hybrid DFT (HSE06) run on IrN2 (space group P21/c), -1.2% uniaxial strain along [010] finished: a = 4.810 angstrom, length of lattice vector b = 4.813 angstrom, length of lattice vector c = 4.851 angstrom, theoretical density = 13.70 g cm⁻³, avg. NN distance rNN = 1.611 angstrom, shortest center-to-vertex distance in the Ir coordination polyhedron = 2.009 angstrom
DFT (r2SCAN) run on SnSiGe2 (space group P3m1), +4.5% uniaxial strain along [1-100] finished: a = 4.261 angstrom, length of lattice vector c = 20.10 angstrom, theoretical density = 4.735 g cm⁻³, avg. NN distance rNN = 2.483 angstrom, shortest center-to-vertex distance in the Sn coordination polyhedron = 2.596 angstrom, first-shell Sn bond distance (max.) = 2.660 angstrom
DFT (r2SCAN) run on SnGe3 (space group R3m), +0.5% biaxial strain in the (0001) plane finished: a = 4.201 angstrom, length of lattice vector c = 20.46 angstrom, theoretical density = 5.360 g cm⁻³, avg. NN distance rNN = 2.515 angstrom, shortest center-to-vertex distance in the Ge coordination polyhedron = 2.457 angstrom, first-shell Ge bond distance (max.) = 2.656 angstrom
DFT (r2SCAN) run on 4H-ZnS, under uniaxial strain of -2% in the [11-20] direction finished: a = 3.812 angstrom, length of lattice vector c = 12.51 angstrom, theoretical density = 4.169 g cm⁻³, avg. NN distance rNN = 2.324 angstrom, shortest center-to-vertex distance in the Zn coordination polyhedron = 2.323 angstrom, first-shell Zn bond distance (max.) = 2.335 angstrom; vs measured: unstrained ZnS (4H, P63mc): a = 3.81, c = 12.45 Å; unstrained ZnS (phase not stated): density = 4.09 g/cm³ (300 K)
hybrid DFT (HSE06) run on K3ScCl6 (space group R-3), under uniaxial strain of +2.4% in the [0001] direction finished: a = 7.683 angstrom, length of lattice vector c = 18.52 angstrom, theoretical density = 1.972 g cm⁻³, avg. NN distance rNN = 2.695 angstrom, shortest center-to-vertex distance in the Cl coordination polyhedron = 2.502 angstrom, first-shell Cl bond distance (max.) = 2.502 angstrom
DFT (r2SCAN) run on Ba2YO3F (space group P4/nmm) finished: a = 4.367 angstrom, length of lattice vector c = 13.66 angstrom, theoretical density = 5.489 g cm⁻³, avg. NN distance rNN = 2.350 angstrom
HSE06+D3 run on LaH2Br (space group R-3m), 1.5 GPa finished: a = 3.988 angstrom, length of lattice vector c = 30.97 angstrom, theoretical density = 5.159 g cm⁻³, avg. NN distance rNN = 2.505 angstrom, shortest center-to-vertex distance in the H coordination polyhedron = 2.315 angstrom, first-shell H bond distance (max.) = 2.670 angstrom
DFT (r2SCAN) run on Si2N2O (space group Cmc21), -1.6% (100) biaxial strain finished: a = 8.938 angstrom, length of lattice vector b = 5.413 angstrom, length of lattice vector c = 4.778 angstrom, theoretical density = 2.878 g cm⁻³, avg. NN distance rNN = 1.659 angstrom, shortest center-to-vertex distance in the Si coordination polyhedron = 1.626 angstrom; vs measured: Si2N2O (Cmc21): a = 8.872, b = 5.492, c = 4.849 Å (diffraction, on the paper's own axes); unstrained Si2N2O (sinoite, Cmc21): density = 2.84 g/cm³ (calculated density)